Calculated properties

Formula & Symmetry & Theory & Incompressibility [GPa] & expt. \\
\hline
NaGaH4 & Cmcm & DFT (r2SCAN) & 16 & - \\
hexagonal Ag$_{3}$Ni$_{2}$O$_{6}$ & P6$_{3}$/mcm & DFT (r2SCAN) & 129 & - \\
monoclinic Co$_{5}$TeO$_{7}$ & P2$_{1}$ & r²SCAN+U+rVV10 & 95 & - \\
rhabdophane-type YPO$_{4}$ & - & DFT (r2SCAN) & 115 & YPO4 (zircon, I41/amd): bulk modulus 149 GPa (300 K, synchrotron powder XRD) \\
monoclinic BiFeO$_{4}$ & P2/c & r²SCAN+U & 166 & - \\
tetragonal Fe$_{3}$Co$_{4}$ & I4/mmm & DFT (r2SCAN) & 203 & - \\
hexagonal NbMnGe & P$\bar{6}$2m & DFT (r2SCAN) & 153 & - \\
AcThPaO6 & Imm2 & DFT (r2SCAN) & 188 & - \\